Computed values

Q: What does hybrid DFT (HSE06) give for a Be(Mg) center in orthorhombic MgSiN2 (Pna21, #33) (1 in 8)?
A: The calculated widest gap near the Fermi level is 5.632 eV and the calculated gap between filled and empty levels is 5.632 eV.
When undoped MgSiN2 (wurtzite-type superstructure, orthorhombic, Pna21) is measured, the band gap is 5.6 eV (powder, X-ray absorption and emission spectroscopy).